Simulation summary

In4Lu (space group Cmmm) was studied in r2SCAN, where its formation energy per atom equals -0.30 eV per atom.

Within r2SCAN, BiSF (space group P6_3/mmc) is found to have a magnetization M of 0.00 μB/atom.

TiN was studied in r2SCAN, where its ρ equals 5.42 g cm⁻³, its cohesive energy equals 6.68 eV per atom and its total DOS at the Fermi energy equals 0.407 per eV per atom. Measurements on it find a density of 5.4 g/cm³ (cubic, 293 K) and a cohesive energy of 6.62 eV per atom (NaCl type).

Within rev-vdW-DF2, ZrLiNF2 (space group R3m) is found to have a V/N of 13.5 Å³/atom.

Within PBE, YMgAl (space group Imma) is found to have a magnetization M of 0.00 μB/atom.

Within HSE06, AuCsS (space group Cmcm) is found to have a computed min. direct gap of 2.96 eV.

Within r2SCAN, Cu5Sc3Lu2Ge5 (space group R3m) is found to have a ρ of 7.57 g cm⁻³, a formation energy with respect to competing phases of 26 meV/atom and a total DOS at the Fermi energy of 0.12 per eV per atom.

AcSc2LaO6 (space group Pmc2_1) was studied in PBE, where its V/N equals 13.8 Å³/atom.

Co2MgCsO6 (space group P-1) was studied in r2SCAN, where its ρ equals 4.16 g cm⁻³, its formation energy with respect to competing phases equals 95 meV/atom and its cohesive energy equals 4.40 eV per atom.

Within r2SCAN+U, YCr3Ti4O12 (space group Im-3) (remark: the magnetic order is undecided) is found to have a site magnetic moment (max.) of 3.08 μ_B, a magnetization of 0.28 T, a Fermi-level spin polarization magnitude of 86 % and a min(E_non-FM) − EFM of -4.6 meV per magnetic atom.

MnCr2Sb3 (space group P6_3/mcm) was studied in r2SCAN, where its ρ equals 6.77 g cm⁻³, its formation energy with respect to competing phases equals 19 meV/atom, its cohesive energy equals 3.13 eV per atom and its total DOS at the Fermi energy equals 0.35 per eV per atom.

Within r2SCAN, K2Fe2O3Se (space group C2) is found to have a computed E_gap of 2.21 eV.

Within r2SCAN+rVV10, Tl2Na2SI2 (space group I4/mmm) is found to have a V/N of 34.8 Å³/atom.

MnSrO3 (space group C2/c) was studied in r2SCAN+U, where its formation energy per atom equals -2.51 eV per atom.

Ca2CoFeO5 (space group Pmc21) was studied in r2SCAN, where its computed min. direct gap equals 0.86 eV.

ThNCl (space group P4/nmm) was studied in HSE06, where its computed E_gap equals 3.70 eV. When it is measured, the band gap is 3.79 eV (UV-vis diffuse reflectance).

Os2Er7Po2 (space group Imm2) was studied in r2SCAN (remark: 4f moments left out; the magnetic order is undecided), where its magnetization M equals 0.11 μB/atom.

RhGe3P3 (space group R3m) was studied in r2SCAN, where its magnetization M equals 0.00 μB/atom.

Within r2SCAN+rVV10, NbCrOF5 (space group P1) is found to have a V/N of 12.8 Å³/atom.

Within G0W0 with the Bethe-Salpeter equation (from r2SCAN), K2Ge4O9 (space group P6_3/m) is found to have a lowest direct exciton energy (G0W0+BSE) of 5.51 eV and a computed exciton binding energy Eb accounted for in the optical band gap of 0.62 eV.

Within PBE+U, CoBaF4 (space group I4_1/a) is found to have a ρ of 4.33 g cm⁻³. In experiments on CoBaF4 (Cmc21), the density is 4.98 g/cm³ (single crystal).

Within r2SCAN+U, CrMgRb2F6 (space group P4/mmm) is found to have a min(E_non-FM) − EFM of -5 meV per magnetic atom.

Within LDA, VAu3 (space group P4/mmm) is found to have a formation energy per atom of -0.03 eV per atom.

Within r2SCAN+rVV10, In2BeAt4 (space group Fddd) is found to have a magnetization M of 0.00 μB/atom.